Simulation summary

Calculations on monoclinic Li₂SiO₃ (space group C2/m) with DFT (r2SCAN) yield an E_f of -2.66 eV atom⁻¹. When Li2SiO3 (amorphous) is measured, the formation enthalpy is -376.7 kcal/mol (298 K, glass).
With DFT (r2SCAN), we obtain for cubic Ba₂TiTaO₆ (space group Fm-3m) a compression modulus of 173 GPa.
Calculations on SrGeO3 (space group Pm-3m) (temperature: 300, bands: hse06, carriers: electrons, doping: 19) with derived from HSE06 and from r²SCAN's bands fitted to HSE06's (with spin-orbit coupling) yield a theoretical SOC-corrected band gap of 2.01 eV. In the lab, it shows a band gap of 2.7 eV (cubic perovskite).
Calculations on orthorhombic CsRbCdSnTe₄ (space group Fdd2) (temperature: 300) with Boltzmann equation in the hybrid HSE06 yield a HSE06 mean relative line width of the phonon modes at 300 K from the Peierls-Boltzmann equation of 17.85 %.
Calculations on trigonal W₂S₇ (space group P3m1) with HSE06+D3 yield a magnetic moment of 0.00 μB/atom.
With Meep, on r²SCAN, we obtain for tetragonal Zr₅Te₄ (space group I4/m) a polarization extinction ratio (PER) of the wire grid at 365 nm of 21.0 dB and an optical transmission through the wire-grid polarizer (WGP) at 365 nm of 66 %.
With r²SCAN+D4 with independent particles and HSE06's gap, we obtain for monoclinic GeS (space group C2/m) a spread in the absorption edge across light polarizations of 0.33 eV, a maximum theoretical power conversion efficiency (PCE) of a solar absorber layer 500 nm thick of 13.3 %, a high-frequency dielectric constant ε∞ in the independent-particle approximation of 7.37 and an α at λ = 589 nm of 0.89 per μm. Experiment gives GeS (Pnma) an electronic permittivity of 14.8 (along c).
Calculations on orthorhombic Cs₂Li₃VO₄ (space group Ibam) (temperature: 300) with Boltzmann equation in r²SCAN+U yield a mean phonon Γ/ω (r2SCAN+U, 300 K) of 4.7 % and a wave-like tunneling fraction of the lattice thermal conductivity at 300 K from the Boltzmann transport equation with r2SCAN+U of 19.45 %.
With hybrid DFT (HSE06), we obtain for rutile TiO2 (space group P42/mnm) a theoretical bandgap of 3.39 eV. Experiment gives it a band gap of 3.0 eV (rutile, direct).
Calculations on hexagonal Sm₃AgSiSe₃S₄ (space group P6₃) with DFT (r2SCAN) yield a modulus of elasticity in shear of 34 GPa and a Young's modulus of elasticity of 87 GPa.
Calculations on monoclinic Pb₄Sn₂SbAsO₁₃ (space group C2) with hybrid DFT (HSE06) yield a theoretical minimum direct energy gap of 2.31 eV.
With hybrid DFT (HSE06), we obtain for trigonal MgBeMn₂Al₄Mo₃O₁₆ (space group P3m1) a theoretical bandgap of 1.77 eV.